Calculations on alpha-caesium chloride ((111) biaxial strain, ε = -0.5%) with GW (G0W0 from PBE) yield a computed energy gap of 7.81 eV. Experiment gives unstrained CsCl (Pm-3m) a band gap of 8.3 eV. With PBE0@PBE, we obtain for K6Si2O7 [P21/c, monoclinic] (under 16 GPa pressure) a computed energy gap of 7.42 eV.